First-principles data

1. Nb4In3Bi8SbO28 [P2/m, monoclinic]: HSE06 hybrid DFT net moment 0.0 μB/atom
2. BiSn2In [Pmmn, orthorhombic]: r2SCAN+rVV10 net moment 0.0 μB/atom
3. AlMn8NbHf2 [P3m1, trigonal]: r2SCAN meta-GGA largest atomic moment 3.03 μB, magnetisation 0.00 T, size of the spin polarisation at Fermi level 0.00 %
4. Ga4Ba5Se10 [Fmm2, orthorhombic]: r2SCAN meta-GGA density 5.28 g/cm³, energy above competing phases 7 meV/atom, cohesive energy 4.08 eV/atom
5. Sc4HfN5 [Immm]: r2SCAN meta-GGA energy of formation -2.2 eV/atom
6. Co2K6O7 [P21/c, monoclinic]: r2SCAN+U theoretical least direct gap 1.93 eV
7. Sn2BiTe [R-3m]: r2SCAN+rVV10 density 7.71 g/cm³, cohesive energy 3.05 eV/atom, states at Fermi level 0.608 per eV per atom
8. chalcopyrite silver gallium diselenide [I-42d, tetragonal]: r2SCAN meta-GGA net moment 0.0 μB/atom
9. In32AgAs7P24 [Cmm2, orthorhombic]: HSE06 hybrid DFT theoretical band gap 0.7 eV
10. AlGaAg2O4 [P-3m1, trigonal]: HSE06 hybrid DFT mass that the first step gives off as O2 2.1 %
11. KGa3 [I-4m2]: r2SCAN+rVV10 density 4.40 g/cm³, energy above competing phases -10 meV/atom, cohesive energy 2.73 eV/atom
12. Fe8MnCu16Si7Se32 [C2, monoclinic]: r2SCAN meta-GGA (remark: the magnetic order is undecided) net moment 0.0 μB/atom
13. GaRbSe3 [P21/c, monoclinic]: r2SCAN+rVV10, with faces that a learned potential relaxed and DFT didn't formation energy of a 5 nm particle, from slabs that a learned potential relaxed and DFT didn't -0.826 eV per atom
14. Fe6Ge5 [C2/m, monoclinic]: r2SCAN+rVV10 energy of formation 0.0 eV/atom
15. Mg7Si8O24 [C2/m, monoclinic]: r2SCAN meta-GGA electronic permittivity by r2SCAN 2.52
16. AlCaNaF6 [P-31c, trigonal]: HSE06 hybrid DFT theoretical band gap 9.6 eV
17. VTa5C6 [C2/m, monoclinic], compare: elements: RPBE band gap in RPBE 0.00 eV
18. Ru2Ba3O8 [C2/m, monoclinic]: r2SCAN meta-GGA volume 17 Å³/atom
19. InMg2AgS4 [I-42m, tetragonal]: r2SCAN+rVV10 shear modulus 17 GPa, Young's modulus 46 GPa
20. Zn2FeP2O8 [P-3, trigonal]: r2SCAN+U energy of formation -2.2 eV/atom
21. HfBaN2 [P4/nmm, tetragonal]: DFT (PBEsol) theoretical band gap 1.1 eV; vs experimental value: band gap 2.17 eV (polycrystal, optical absorption edge)
22. MoW [Cmmm, orthorhombic]: DFT (PBEsol) bulk modulus 302 GPa
23. Al2Mn2Ge [C2/m, monoclinic]: r2SCAN meta-GGA largest atomic moment 2.85 μB, magnetisation 0.00 T, size of the spin polarisation at Fermi level 0.00 %, lead of parallel spins over the best other order -8 meV per magnetic atom
24. SnK2Te3 [P-1, triclinic]: HSE06 hybrid DFT net moment 0.0 μB/atom
25. ReY8Si7O28 [P1, triclinic]: r2SCAN meta-GGA density 4.44 g/cm³, energy above competing phases 66 meV/atom, cohesive energy 6.81 eV/atom
26. SnRb2As2 [Ibam, orthorhombic]: HSE06 hybrid DFT theoretical least direct gap 1.87 eV, theoretical band gap with spin-orbit coupling 1.58 eV
27. Ga4Ti2Y [I4/mmm, tetragonal]: r2SCAN+rVV10 bulk modulus 105 GPa
28. Li4Co3Ti3O16Te2 [Cm, monoclinic]: r2SCAN+U density 4.66 g/cm³, energy above competing phases 54 meV/atom
29. Ta4Bi8Y3PrO28 [P2/m, monoclinic]: r2SCAN meta-GGA energy of formation -2.5 eV/atom
30. wurtzite-stannite copper zinc silicon selenide: HSE06 hybrid DFT theoretical band gap 1.7 eV; vs experimental value: band gap 2.2 eV (wurtz-stannite, indirect, E parallel to c, extrapolated to 0 K)
31. Ir7Cr3 [C2/m, monoclinic]: r2SCAN meta-GGA shear modulus 200 GPa, Young's modulus 488 GPa
32. CuLa3O [Cmcm, orthorhombic], (130) face: r2SCAN meta-GGA work function 2.6 eV